{"compound": "TlYTe2", "space_group": "I4/mcm", "method": "GGA-PBEsol", "electron effective mass m* [m_0]": 0.25}
{"compound": "Ti2AuCu", "space_group": "P4mm", "method": "GGA-PBEsol", "enthalpy of formation [eV/atom]": -0.3}
{"compound": "ordered Ge0.25Si0.75C", "space_group": "Cm", "system": "(001) in-plane biaxial strain of +1%", "method": "GGA-PBE", "calculated electronic band gap [eV]": 0.0}
{"compound": "příbramite (CuSbSe2)", "space_group": "Pnma", "method": "GGA-PBE", "directional harmonic mean hole mass ⟨1/m_h*⟩⁻¹ [m_0]": 1.080}
{"compound": "MgZn2O3", "space_group": "P3m1", "system": "(0001) in-plane biaxial strain of +0.75%", "experiment": "MgZn2O3 (alloy, P63mc): band gap 3.99 eV (film, optical transmission)", "method": "HSE06@PBE", "calculated lowest direct bandgap [eV]": 2.922}
{"compound": "defect chalcopyrite HgGa2S4", "experiment": "volume 22.21 Å³/atom (diffraction)", "method": "GGA-PBE", "volume per atom [Å^3/atom]": 24}
{"compound": "SnZn3Hf4O12", "space_group": "Im-3", "method": "MACE-MPA-0 (machine-learned potential)", "remark": "without LO-TO splitting", "ω_max(Γ) [cm⁻¹]": 718}
{"compound": "K2MnPI", "space_group": "Ima2", "system": "spins antiparallel between neighbouring (110) planes", "method": "HSE", "calculated lowest direct bandgap [eV]": 2.031, "maximum local spin moment [μB]": 4.117}
{"compound": "Ga2InBAs4", "space_group": "Pm", "method": "PW91", "remark": "doubtful: it includes the strain energy of another functional's geometry", "enthalpy of formation [eV/atom]": -0.1}
{"compound": "ordered Sc0.375Al0.625N", "space_group": "Pm", "method": "GGA-PBEsol", "volume per atom [Å^3/atom]": 12}
{"compound": "Y3AlP4", "space_group": "Pm-3m", "method": "HSEsol", "calculated electronic band gap [eV]": 0.0}
{"compound": "ZB InP", "experiment": "volume 25.03 Å³/atom (diffraction)", "method": "r²SCAN", "volume per atom [Å^3/atom]": 26}